compound; symmetry; case; theory; remark; result; experimental value
hexagonal B5 N6 Sc1; P-62m, #189; -; PET-OMAD-S+D3(BJ) (machine-learned potential); without LO-TO splitting; highest-frequency Γ mode without LO–TO splitting 1585 cm-1; -
antifluorite Mg2Sn; Fm-3m, #225; 3 GPa; PET-OMat-S (machine-learned potential); -; volume per atom 24.7 A^3/atom; Mg2Sn (Fm-3m) at ambient pressure: volume = 25.73 Å³/atom (diffraction)